Hf3ZrSe8, 2D slab, uniaxial strain of +1.5% parallel to the shortest primitive vector
functional: PBE
IP: 5.60 eV

CdI2-type NiO2, biaxially strained by +0.5% in the (0001) plane
functional: GW (G₀W₀@PBE)
theoretical Eg: 1.48 eV

Pb2TiSiO6 [P4/mmm, #123]
functional: PBE
cell volume per atom: 11.5 A^3/atom

Pb2FeNbO6 [Fm-3m], at 5 GPa
functional: PW91
electronic DOS in a window of about ±0.2 eV centered on the Fermi energy: 0.254 states/eV per atom
spin polarization around the Fermi energy: 7.92 %
largest single-site spin moment (m_max): 3.679 μ_B
experiment: PbFe0.5Nb0.5O3 (alloy, rhombohedral perovskite, R3) at ambient pressure: ordered moment 2.55 μB (polycrystal, for Fe, 4.2 K, neutron diffraction)

SiGe [Cm]
functional: PBE
d_min(Si–first shell): 2.364 Å
longest Si–neighbour distance in the first coordination sphere: 2.438 Å

GeSiO4 [P63]
functional: PBE
theoretical Eg: 4.05 eV

Al2BN3 [P3m1, #156], at p = 8 GPa
functional: PBEsol
remark: doubtful
average electron effective mass: 0.56 m0

SnGe5Si2 [R3m, #160], biaxially strained by +1.5% in the (0001) plane
functional: PET-OMAD-S (machine-learned potential)
cell volume per atom: 23.8 A^3/atom

Li5TaO5 [C2/m, #12], uniaxially strained by +1.5% along [100]
functional: vdW-DF-cx
cell volume per atom: 10.1 A^3/atom

MnP2GeS6, 2D slab
functional: PBE
total magnetic moment per atom: 0.50 Bohr magnetons per atom

YSi2NbO8 [I-4, #82]
functional: SevenNet-0+D3(BJ) (machine-learned potential)
E_form: -2.91 eV/atom

YAlN2 [P4/mmm, #123]
functional: PBEsol
elastic stiffness c13: 101.2 GPa
elastic stiffness c33: 365.0 GPa
elastic stiffness c44: 147.6 GPa

L1₀-ordered AuAg, uniaxially strained by +3% along [100]
functional: PBE+D3(BJ)
minimum optical phonon frequency ω_min at the Γ point (imaginary modes negative): 105.0 1/cm

In [I4/mmm, #139], under biaxial strain of +3% in the (001) plane, other dimensions fixed
functional: PBE
electronic DOS in a window of about ±0.2 eV centered on the Fermi energy: 0.494 states/eV per atom
mean Fermi velocity ⟨vF⟩: 13.48 10⁵ m/s

MgGeN2 [R3m], -0.75% biaxial strain in the (0001) plane
functional: r2SCAN
cell volume per atom: 11.8 A^3/atom

Ga2BAs3 [Imm2, #44]
functional: PBE
hole conductivity effective mass (directional harmonic mean): 0.102 m0

Ag2AlGaS4 [I-4]
functional: PET-MAD-S 1.6 (machine-learned potential)
Voigt–Reuss–Hill shear modulus: 20.45 GPa
Young's modulus (Voigt–Reuss–Hill average): 55.33 GPa
elastic stiffness c11: 84.33 GPa
elastic stiffness c12: 55.42 GPa
elastic stiffness c13: 53.75 GPa
elastic stiffness c33: 72.02 GPa

Co4N [Pm-3m], spins ferromagnetic
functional: r2SCAN+rVV10
electronic DOS in a window of about ±0.4 eV centered on the Fermi energy: 0.848 states/eV per atom
spin polarization around the Fermi energy: -76.65 %
largest single-site spin moment (m_max): 2.115 μ_B
experiment: Co4N (Pm-3m): ordered moment 1.75 μB (film, for Co, 17 K, polarised neutron reflectivity at 0.5 T)

InGaO2 [R3m, #160]
functional: PW91
cell volume per atom: 17.3 A^3/atom

Pt5NiSi3 [Amm2]
functional: PBE
electronic DOS in a window of about ±0.2 eV centered on the Fermi energy: 0.221 states/eV per atom

WMoGe2Si2 [Cm, #8], biaxially strained by +2% in the (001) plane
functional: PBE
electronic DOS in a window of about ±0.4 eV centered on the Fermi energy: 0.209 states/eV per atom

Hf3W5N8 [Pmm2]
functional: PET-OMat-S (machine-learned potential)
cell volume per atom: 10.7 A^3/atom

Ba2ZrTiO6 [Amm2, #38], biaxially strained by +1% in the (100) plane
functional: HSEsol
theoretical Eg: 4.34 eV
experiment: unstrained Ba2ZrTiO6 (alloy, Pm-3m): band gap 3.3 eV (diffuse reflectance)

Re3Te2Se2Br, 2D slab, +1% in-plane biaxial strain
functional: PBE
energy relative to the unstrained structure: 1.046 meV per atom
mean in-plane 2D stress (positive = tensile): 0.778 N/m

SrLa2SnO6 [P2_1/c, #14], at p = 1.5 GPa
functional: PBEsol
longest La–neighbour distance in the first coordination sphere: 2.569 Å
ΔV/V: -1.610 %

Ti3Nb5C4 [P3m1]
functional: PET-OMat-S (machine-learned potential)
cell volume per atom: 13.7 A^3/atom

Ca2TiGeO6 [P4/mmm, #123]
functional: PBE
average electron effective mass: 0.42 m0

W4MoN5 [P-6m2, #187], uniaxially strained by +2% along [0001]
functional: PET-OMAD-S (machine-learned potential)
cell volume per atom: 10.1 A^3/atom

Hf2ZrTiO8 [P2/m, #10]
functional: r2SCAN
hole conductivity effective mass (directional harmonic mean): 1.974 m0

BiSbSeTe2, 2D slab, uniaxial strain of +1.5% parallel to the shortest primitive vector
functional: PBEsol
lattice parameter along the a axis: 4.272 Å
unit cell dimension b: 7.280 Å
mean nearest-neighbour distance: 2.975 Å
geometric thickness (center to center of the outermost atoms): 7.088 Å
d_min(Bi–first shell): 3.029 Å
longest Bi–neighbour distance in the first coordination sphere: 3.055 Å

Ni [Fm-3m]
functional: LDA
total DOS at the Fermi energy: 1.629 states/eV per atom
mean Fermi velocity ⟨vF⟩: 2.974 10⁵ m/s
spin polarization around the Fermi energy: -80.30 %
Voigt–Reuss–Hill shear modulus: 114.7 GPa
Young's modulus (Voigt–Reuss–Hill average): 299.2 GPa
elastic stiffness c11: 348.4 GPa
experiment: shear modulus 76 GPa (fcc), Young's modulus 200 GPa (fcc, 298 K), C11 250 GPa (single crystal, 298 K, demagnetised)

cubic CsPbCl3 [Pm-3m, #221]
functional: PBE0@PBE
theoretical Eg: 3.52 eV